First-principles data

crystal; symmetry; case; experiment; functional; remark; result
tetragonal TaLuO₄; P-4m2, no. 115; -; -; GGA-PBE; -; softest optical mode frequency at q = 0 (negative if unstable) -165.7 cm-1
PdO2; I41/amd; -; -; GGA-PBE; doubtful; formation energy -0.20 eV per atom
RbLiSO4; P63; -; -; PBEsol+D3; -; conduction-band effective mass 0.54 m_e
tetragonal ZnAg; P4/mmm, no. 123; -; ZnAg (Pm-3m): volume 15.72 Å³/atom (diffraction); TPSS; -; volume per atom 15.3 Å^3/atom
beta-MoB₂; R-3m, no. 166; -; -; r²SCAN; -; average DOS within approximately ±0.2 eV of the Fermi level 0.291 states/eV per atom
trigonal RuWN₂; P3m1, no. 156; -; -; r²SCAN+D3(BJ)-ATM; -; volume per atom 10.0 Å^3/atom
InGa2AlAs4; Pm; +2.4% uniaxial strain along [010]; -; GGA-PBE; -; theoretical energy gap 0.47 eV
rhombohedral NiCaO₂; R-3m, no. 166; -; -; MACE-MPA-0 (machine-learned potential); -; "single-crystal elastic constant C44 87.25 GPa; Poisson's ratio (Voigt–Reuss–Hill average) 0.247; polycrystalline P-wave velocity 7.497 km/s; shear sound speed (polycrystalline) 4.344 km/s; Debye temperature from elastic constants 635.3 K"
orthorhombic SiCO₄; Cmmm, no. 65; -; -; rev-vdW-DF2; -; hole effective mass (harmonic mean over directions) 1.576 m_e
orthorhombic ordered In₀.₄Al₀.₆P; Imm2, no. 44; -1% biaxial strain parallel to (100); -; GGA-PBEsol; -; "maximum first-shell bond length around phosphorus 2.526 Å; out-of-plane strain normal to (100) 0.711 %"
CdCl2-type CoCl2; R-3m; +1.6% uniaxial strain along [11-20]; unstrained CoCl2 (rhombohedral, R-3m): ordered moment 3.1 μB (for Co, neutron diffraction); LDA+U; -; maximum spin magnetic moment on a single atom 2.692 Bohr magnetons
tetragonal ordered In₀.₅Ga₀.₅N; P-4m2, no. 115; +0.5% biaxial strain parallel to (001); -; DFT-LDA; -; "strain energy per atom 0.400 meV per atom; mean in-plane normal stress in the tension-positive convention 0.970 GPa"
rhombohedral MgPbS₂; R3m, no. 160; pressurized to 6 GPa; -; PBE0@PBE; -; theoretical energy gap 2.21 eV
tetragonal Ni₃Fe₂Mn; P4/mmm, no. 123; +0.8% biaxial strain parallel to (001); -; DFT-LDA; -; total magnetic moment per atom 0.94 μB per atom
B2 RuSc; -; -3.6% uniaxial deformation along [001], cell otherwise fixed; -; MACE-MPA-0 (machine-learned potential); without LO-TO splitting; highest optical phonon frequency at Γ 184 cm-1
Heusler AlMn₂V; Fm-3m, no. 225; -; a = 5.874 Å (L21, 298 K); GGA-PBEsol; doubtful; "a 5.742 Å; density 6.590 g cm⁻³; mean distance to the closest neighbouring atom 2.486 Å"